The (001) surface of orthorhombic ordered Ge0.25Si0.75O2 (Immm, orthorhombic) (9.1 Å thick) was studied in HSE06@PBE, where its calculated VBM–CBM gap equals 4.09 eV.
The (11-20) surface of trigonal In3GaN3As (P3m1, trigonal) (5.4 Å thick) was studied in hybrid DFT (HSE06), where its calculated VBM–CBM gap equals 0.64 eV.
Within DFT (r2SCAN), the (0001) surface of hexagonal Pt2Si3 (P63/mmc, hexagonal) (18.1 Å thick) is found to have a calculated VBM–CBM gap of 0.00 eV.
Within DFT (LDA), the (11-20) surface of CuPt-type In0.5Al0.5P (4.0 Å thick) is found to have a calculated VBM–CBM gap of 1.98 eV. Experiment gives In0.5Al0.5P (zincblende random alloy, F-43m) a smallest direct gap of 2.6 eV (film, low-temperature optical absorption).
Within DFT (PBEsol), the (11-20) surface of CoFe (R-3m) (7.5 Å film) is found to have a calculated VBM–CBM gap of 0.00 eV. Measurements on bulk CoFe (phase not stated) find a band gap of 0 eV (metallic, no gap).
Within DFT (PBE), the (110) surface of orthorhombic W2MoGe2Si4 (Imm2, orthorhombic) (9.3 Å thick) is found to have a calculated VBM–CBM gap of 0.00 eV.
Within HSE06@PBE, the (11-20) surface of trigonal ordered In0.25Ga0.25Al0.5N (P3m1, trigonal) (4.9 Å thick) is found to have a calculated VBM–CBM gap of 2.04 eV.
CsCl-type potassium bromide was studied in PBE0, where its calculated VBM–CBM gap equals 6.07 eV. When KBr (Fm-3m) is measured, the band gap is 7.6 eV.
orthorhombic silicon(IV) selenide (Fdd2, orthorhombic) was studied in HSE06@PBE, where its calculated VBM–CBM gap equals 3.15 eV. When SiSe2 (phase not stated) is measured, the band gap is 2.4 eV.
Within DFT (PBEsol), the (10-10) surface of wurtzite aluminum monophosphide (6.7 Å thick) is found to have a calculated VBM–CBM gap of 1.74 eV. In experiments on bulk AlP (F-43m), the band gap is 2.45 eV (300 K, indirect).
Within hybrid DFT (HSE06), the (110) surface of 3C-aluminium nitride (4.6 Å thick) is found to have a calculated VBM–CBM gap of 2.80 eV. In experiments on bulk AlN (zincblende, F-43m), the band gap is 5.34 eV.
monoclinic Cs2LiGaHF5 (Cm, monoclinic) was studied in DFT (LDA), where its calculated VBM–CBM gap equals 5.72 eV.